Computed values

K4ZnBiSb in R3m, no. 160
functional: PBEsol
CBM effective mass: 0.20 mₑ

RbLaIn2Cl6 in R3, no. 146
functional: r²SCAN
lowest zone-centre optic mode frequency (negative when imaginary): 36.38 1/cm
ε∞ (isotropic average): 3.074
mean long-wavelength refractive index: 1.753
optical birefringence (extraordinary minus ordinary): -0.025

β-Si3N4
functional: PBEsol
lowest zone-centre optic mode frequency (negative when imaginary): 173.9 1/cm
ε∞ (isotropic average): 4.317
mean long-wavelength refractive index: 2.078
optical birefringence (extraordinary minus ordinary): 0.019
experiment: electronic permittivity = 4, refractive index = 2.05 (β, at 589 nm, least principal value)

Ba2AgAsO6 in I4/m, no. 87
functional: PBEsol
formation energy: -1.7 eV/atom

Cu3Au-type Pt3Sn, biaxially strained by +1% in the (111) plane, cell otherwise fixed
functional: vdW-DF-C09
density of states N(E) averaged over approximately EF ± 0.2 eV: 0.318 states/eV per atom
mean Fermi velocity ⟨vF⟩: 2.952 10⁵ m/s
E_strained − E_unstrained: 5.100 meV per atom
half-trace of the in-plane stress tensor (compression negative): 4.841 GPa

ScTiV2P2 in I4mm, no. 107
functional: PET-OMAD-S (machine-learned potential)
mean atomic volume: 14 A^3/atom

Ca3Fe2PbO9 in P-3m1
functional: PBEsol
vt (polycrystal): 3.197 km/s
elastic Debye temperature θD: 454.6 K

Zr6PtBiSb in P-6, no. 174
functional: PBEsol
density of states N(E) averaged over approximately EF ± 0.4 eV: 0.742 states/eV per atom
Voigt–Reuss–Hill shear modulus: 62.81 GPa
Young's modulus E in the Hill approximation: 161.3 GPa
highest Γ-point phonon frequency of the simulation cell: 220.2 1/cm
Zr6PtSb2–Zr6PtBi2 mixing energy (P-62m endmembers as reference): -0.946 meV per atom
νH: 0.284

monoclinic Ba2BiTaO6
functional: r²SCAN
theoretical band gap: 2.8 eV
experiment: Ba2BiTaO6 (R-3): band gap = 3.2 eV (film, 40 nm, optical absorption)

ordered In0.6Ga0.2Al0.2P in Cm, no. 8
functional: PBEsol
formation energy: -0.3 eV/atom

La6Sb3Se2S in C2/m, no. 12, under uniaxial strain of +3% in the [010] direction
functional: CHGNet 0.3.0 (machine-learned potential)
mean atomic volume: 32 A^3/atom

4H-ZnS in P63mc, +1.2% biaxial strain in the (0001) plane
functional: PET-OMat-S (machine-learned potential)
mean atomic volume: 21 A^3/atom
experiment: unstrained ZnS (4-layer polytype, P63mc): volume = 19.81 Å³/atom (diffraction)